Calculated properties

Task: estimate the DFT-r2SCAN result for hexagonal MgGa$_{2}$C$_{2}$ (P$\bar{6}$m2, no. 187).
Answer: volume 13.5 Å³/atom

Q: What does MACE-MPA-0 (machine-learned potential) give for rhombohedral ScGa$_{2}$AlO$_{6}$ (R3, no. 146)?
A: The volume is 10.1 Å³/atom.

Q: What does r²SCAN+rVV10 give for GeSn3O4 (P4mm)?
A: The volume is 16.3 Å³/atom.

Task: estimate the PET-OMat-S (machine-learned potential) result for rhombohedral GaCuLi2As2 (R3m) (P = 10 GPa).
Answer: volume 15.2 Å³/atom

Task: estimate the SevenNet-l3i5 (machine-learned potential) result for rhombohedral Li$_{2}$NbOsS$_{6}$ (R$\bar{3}$, no. 148) (at 4 GPa).
Answer: volume 16.9 Å³/atom

Q: What does optB88-vdW give for trigonal WMoS$_{3}$Se (P3m1, no. 156) (+1% biaxial strain in the (0001) plane)?
A: The volume is 19.3 Å³/atom.

Task: estimate the WC result for cadmium dolomite (MgCdC$_{2}$O$_{6}$).
Answer: volume 10.3 Å³/atom
When MgCdC2O6 (R-3) is measured, the volume is 10.30 Å³/atom (diffraction).

Task: estimate the DFT-PBEsol result for wurtzite InP (P63mc).
Answer: volume 25.3 Å³/atom
In the lab, InP (F-43m) shows a volume of 25.03 Å³/atom (diffraction).

Task: estimate the PET-OMAD-S (machine-learned potential) result for AlB2-type niobium diboride (P6/mmm, no. 191) (-2.4% biaxial strain in the (0001) plane).
Answer: volume 8.9 Å³/atom

Q: What does AM05 give for tetragonal ThPd$_{2}$Si$_{2}$ (I4/mmm, no. 139) (+0.8% biaxial strain in the (001) plane)?
A: The volume is 17.5 Å³/atom.

Q: What does DFT (LDA) give for anatase titanium dioxide (I4$_{1}$/amd, no. 141)?
A: The volume is 11.1 Å³/atom.
When TiO2 (I41/amd) is measured, the volume is 12.01 Å³/atom (diffraction).

Task: estimate the DFT-r2SCAN result for hcp Sr (P63/mmc).
Answer: volume 57.1 Å³/atom
Measurements on Sr (Fm-3m) find a volume of 56.32 Å³/atom (diffraction).